Computed values

| Compound | Symmetry | Case | Theory | Remark | Result | expt. |
|---|---|---|---|---|---|---|
| A15 V3As | Pm-3n | +0.5% biaxial strain in the (110) plane | DFT (PBE) | - | volume per atom 13.3 Å³/atom | - |
| CaO | - | external pressure of 0.5 GPa | DFT (PBE) | without LO-TO splitting | highest Γ-point phonon frequency 259 1/cm | CaO (Fm-3m) at ambient pressure: highest zone-centre phonon = 311 cm⁻¹ |